Calculated properties

Within LDA, InGa3P2Bi2 in Amm2 is found to have an average volume per atom of 26.2 Å3/atom.
Within PET-MAD-S 1.6 (machine-learned potential), Nb2Pt in I4/mcm, No. 140 (at a pressure of 12 GPa) is found to have a minimum optical phonon frequency ω_min at the Γ point (imaginary modes negative) of 91.79 cm⁻¹.
Within PBEsol, L12 CoNi3 in Pm-3m, No. 221 ((001) biaxial strain, ε = +0.8%) (remark: without LO-TO splitting) is found to have a highest optical phonon frequency at Γ of 289 cm⁻¹.
Within r2SCAN, ordered AuIn0.5Al0.5SSe in C2, No. 5 ((010) biaxial strain, ε = -2%) (remark: doubtful: two programs disagree under PBEsol) is found to have a computed lowest direct band-gap energy E_dir of 2.278 eV.
Co2CuMnN in P4/mmm, No. 123 was studied in PBEsol, where its magnetization M equals 0.84 μB/atom.
Within HSE06, ClF5Sn2 in I4mm, No. 107 (fixed Pb2ClF5 cell) is found to have a computed lowest direct band-gap energy E_dir of 4.922 eV.
Within r2SCAN, AgGaS2 in Cc, No. 9 (remark: without LO-TO splitting) is found to have a highest optical phonon frequency at Γ of 359 cm⁻¹. Experimentally, AgGaS2 (I-42d) has a highest zone-centre phonon of 368 cm⁻¹ (a transverse E mode).
Within r2SCAN, AlCuPdZn in P4mm, No. 99 is found to have an electrical resistivity at 300 K of 6.5 μΩ cm.
Within r2SCAN, Al4Cu3PdZr4 in P2/m, No. 10 is found to have a computed energy gap of 0.00 eV.
Ta5V in Cmmm, No. 65 was studied in HSE06, where its bulk modulus K equals 199 GPa.
CoMn3Sn8 in P422, No. 89 was studied in PBEsol (remark: doubtful), where its minimum optical phonon frequency ω_min at the Γ point (imaginary modes negative) equals 78.79 cm⁻¹.
Ag3Cd in Pm-3m, No. 221 was studied in PBEsol+SOC, where its minimum optical phonon frequency ω_min at the Γ point (imaginary modes negative) equals 107.5 cm⁻¹.
Within OFR2, Nb2W3 in R-3m, No. 166 is found to have a computed energy gap of 0.00 eV.
Within LDA, MoNbP3V in R3, No. 146 is found to have a DOS near E_F (about ±0.2 eV) of 0.482 states/eV per atom.
Within GAM, Pb4S4SeSn in R-3m, No. 166 (remark: doubtful) is found to have a reciprocal of the direction-averaged inverse hole effective mass of 0.188 m_0.
TaRh2Ga in I4/mmm was studied in PET-OMat-S (machine-learned potential), where its minimum optical phonon frequency ω_min at the Γ point (imaginary modes negative) equals 112.3 cm⁻¹.
CaNaP in P4/nmm, No. 129 was studied in PBEsol, where its formation energy from the elements equals -0.71 eV per atom.
Ca2O4V in Fd-3m, No. 227 was studied in PBEsol, where its magnetization M equals 0.14 μB/atom.
F6FrOs in R-3m, No. 166 ((10-10) biaxial strain, ε = +2%) was studied in PBEsol (remark: without LO-TO splitting), where its highest optical phonon frequency at Γ equals 662 cm⁻¹.
Within HSE06, RhPdCuAl in F-43m (at 3 GPa) is found to have an average volume per atom of 13.0 Å3/atom.
P3Y2Zr in I4/mmm, No. 139 ((001) biaxial strain, ε = -0.5%) was studied in r2SCAN (remark: without LO-TO splitting), where its highest optical phonon frequency at Γ equals 333 cm⁻¹.
half-Heusler GeIrNb was studied in optB88-vdW, where its average volume per atom equals 18.4 Å3/atom. Experiment gives GeIrNb (Pnma) a volume of 15.52 Å³/atom (diffraction).
HfVInC in P-3m1 was studied in r2SCAN, where its DOS near E_F (about ±0.2 eV) equals 0.534 states/eV per atom.
Within LDA, Zr2CoIr3In2 in C222 (+3% biaxial strain in the (010) plane, other dimensions held) is found to have a DOS near E_F (about ±0.2 eV) of 0.438 states/eV per atom.